Calculations on tausonite (SrTiO3) (+1.6% biaxial strain in the (001) plane) with PBEsol yield a calculated bandgap of 1.77 eV. Measurements on unstrained SrTiO3 (Pm-3m) find a band gap of 3.2 eV (powder, photoelectrochemical photocurrent spectrum).

With r2SCAN, we obtain for RuPdGe2 (Pmn21, no. 31) a mean atomic volume of 15.3 Å³ per atom.

With PBE, we obtain for HfTiN2 (P4/mmm, no. 123) (remark: without LO-TO splitting) a highest-frequency Γ mode without LO–TO splitting of 545 cm^-1.

Calculations on Fe3CoPtNi (P3m1, no. 156) (-1.5% biaxial strain in the (0001) plane) with LDA yield a maximum local spin moment of 2.335 Bohr magnetons and a strain energy of 6.990 meV/atom.

Calculations on TaW6 (Fmmm, no. 69) with PBE yield a lattice constant a of 3.196 Å, a cell length b of 4.531 Å, a unit cell dimension c of 31.63 Å, a density ρ of 18.62 g/cm^3, a mean nearest-neighbour (NN) spacing of 2.748 Å and a min. Ta–1NN distance of 2.772 Å.

Calculations on cubic CsSnBr3 (Pm-3m, no. 221) with r2SCAN yield a mean atomic volume of 39.4 Å³ per atom.

Calculations on InGa3Al2Sb6 (Cm) with PBE yield a ΔHf of -0.15 eV atom⁻¹.

Calculations on Li3AuH4O4 (Cm) with HSE06@PBE yield a calculated Eg^dir of 3.649 eV.

With PBE, we obtain for WNbVSi6 (P2, no. 3) (-2.4% uniaxial strain along [001]) a mean atomic volume of 13.5 Å³ per atom.

With rev-vdW-DF2, we obtain for In3GaAl2N6 (Cm, no. 8) an electron band mass of 0.14 m_e.

Calculations on FeMn3Si4 (R3, no. 146) with PBEsol yield a ΔHf of -0.59 eV atom⁻¹.

Calculations on WAlN2 (P3m1, no. 156) with MACE-MPA-0 (machine-learned potential) (remark: without LO-TO splitting) yield a highest-frequency Γ mode without LO–TO splitting of 655 cm^-1.

With PBE, we obtain for Ag2Cu3InSn2 (Pm, no. 6) (-1% biaxial strain in the (100) plane) a density of electronic states g(E) within roughly 0.2 eV on either side of the Fermi level of 0.360 states/eV per atom, a strain energy of 1.169 meV/atom and a mean biaxial stress (tension positive) of -0.840 GPa.

With RPBE, we obtain for Ge3Si (P-3m1, no. 164) (-0.8% uniaxial strain along [0001]) a strain energy of 0.683 meV/atom and a stress along the uniaxial loading direction (positive for tension) of -1.149 GPa.

With HSE06@PBE, we obtain for LaBiAl2O6 (P42/mcm, no. 132) a calculated bandgap of 4.18 eV.

Calculations on Na6CSe (P-6m2, no. 187) with PET-MAD-S 1.6 (machine-learned potential) (remark: without LO-TO splitting) yield a highest-frequency Γ mode without LO–TO splitting of 321 cm^-1.

With r2SCAN, we obtain for La2NiS4 (I4/mmm, no. 139) a density of electronic states g(E) within roughly 0.2 eV on either side of the Fermi level of 0.594 states/eV per atom, a spin polarization around the Fermi energy of -48.04 % and a maximum local spin moment of 0.887 Bohr magnetons.

Calculations on GeSi3C6 (R3m, no. 160) with rev-vdW-DF2 yield a lattice constant a of 2.816 Å, a unit cell dimension c of 44.40 Å, a density ρ of 3.740 g/cm^3 and a mean nearest-neighbour (NN) spacing of 1.745 Å.

With PBE, we obtain for CoSO4 (Cmcm) (remark: without LO-TO splitting) a highest-frequency Γ mode without LO–TO splitting of 1135 cm^-1.

With r2SCAN, we obtain for SnSiO4 (P21, no. 4) (remark: doubtful: it includes the strain energy of another functional's geometry) a ΔHf of -2.25 eV atom⁻¹.

With PBEsol, we obtain for WHfO4 (Cmmm, no. 65) a mean atomic volume of 11.8 Å³ per atom.

Calculations on In2Ga2AlP5 (Cm, no. 8) (+1% biaxial strain in the (010) plane) with PBEsol yield an electron band mass of 0.10 m_e.

With PBEsol, we obtain for KHgI3 (Pm-3m, no. 221) a density of electronic states g(E) within roughly 0.2 eV on either side of the Fermi level of 0.242 states/eV per atom.

Calculations on vacancy-ordered double perovskite Cs2TeCl6 (-1% uniaxial strain along [110]) with PBEsol (remark: doubtful) yield an electron band mass of 0.61 m_e.